- Zr2Hf2C3N in R-3m, neutral C self-interstitial, 32-atom host supercell, chemical potentials taken from the elemental phases: DFT (PBEsol) formation energy E_f 4.44 eV
- BN (boron nitride) in P-6m2, atomically thin sheet, N = 2 layers: DFT-LDA calculated energy gap 4.35 eV [observed: BN (P-6m2): optical gap 5.83 eV (film, 1 layer, UV-vis absorption)]